DFT results

Calculations on Zn4Te2SeS in P-42m with SCAN yield an electron effective mass of 0.14 m0.
Calculations on a sheet of Bi5SbSeTe8 in Cm (1 layer) with PBE+D3(BJ) yield an ionization potential of 5.20 eV.
Calculations on TiVO4 in Pmc2_1 with PW91 yield a DOS within ~0.4 eV of EF of 0.234 states/eV per atom, a spin polarization near the Fermi level of 67.49 % and a largest local magnetic moment (spin contribution) of 0.951 Bohr magnetons.
Calculations on IrPtAl2 in P4/mmm with DFT-LDA yield a DOS within ~0.4 eV of EF of 0.248 states/eV per atom.
Calculations on a hafnium substitutional on tungsten in ordered W0.5Mo0.5O2 in P-6m2 (1 in every 4 substituted) with r2SCAN+rVV10 (remark: doubtful: it includes the strain energy of another functional's geometry) yield a substitutional energy of -1.47 eV.
With HSE06@PBE, we obtain for a potassium substitutional on cesium in monoclinic CsHSO4 (1 in every 4 substituted) a calculated maximum gap around the Fermi energy of 7.511 eV and a calculated energy separation between the highest filled and lowest empty states of 7.511 eV.
Calculations on a nanosheet of BiSbTe3 with HSE06@PBE yield an electron affinity χ of 4.05 eV.
Calculations on MgZn2Si3N6 in P31m with HSE06+D3(BJ) yield a calculated band-gap energy of 2.18 eV.
Calculations on a (110) slab of AlSb (approximately 9 Å thick, with As on the outermost Sb sites) with DFT (PBE) yield a calculated minimum direct band gap of 0.997 eV.
Calculations on LaAsO4 in I41/amd with DFT (PBEsol) yield a formation enthalpy of -2.30 eV per atom. As measured, LaAsO4 (P21/c) has a formation enthalpy of -1556.9 kJ/mol (298 K).
With PBE+rVV10L, we obtain for a neutral Te vacancy in PbSnSTe in R3m (28-atom cell) a calculated maximum gap around the Fermi energy of 0.302 eV and a calculated energy separation between the highest filled and lowest empty states of 0.000 eV.
Calculations on CoMgZn3O5 in Imm2 with DFT (PBE) yield a calculated band-gap energy of 0.00 eV.
With HSE06 hybrid DFT, we obtain for a (110)-oriented surface of ThSiO4 in I4_1/amd (film thickness 5.0 Å) a calculated minimum direct band gap of 5.347 eV.
Calculations on a nanosheet of ordered In0.5Ga0.5Se in P3m1 (2 ML) with PBE0@PBE yield a calculated band-gap energy of 2.29 eV.
Calculations on a (11-20)-oriented surface of TaNbC in P3m1 (film thickness 6.2 Å) with rev-vdW-DF2 (remark: doubtful: it includes the strain energy of another functional's geometry) yield an E_surf of 3.67 J/m2.
Calculations on a (010)-oriented surface of Cu2GeSe3 in Cc (film thickness 11.8 Å) with DFT (PBEsol) yield a calculated minimum direct band gap of 0.264 eV. Experimentally, bulk Cu2GeSe3 (Cc) has a band gap of 0.81 eV (300 K, optical absorption edge).